First-principles data

crystal  space group  functional  volume [Å^3/atom]  observed
Sc4PdIn12  Im-3m, no. 229  r²SCAN  22.7  -
C12H14BiBr5N2  P2_1/c, no. 14  r²SCAN+rVV10  13.8  volume 14.25 Å³/atom (293 K, diffraction)
ZrCuZnSn  Pmmm  r²SCAN  17.5  -
K2TaWO6  Fm-3m, no. 225  r²SCAN+U  12.4  -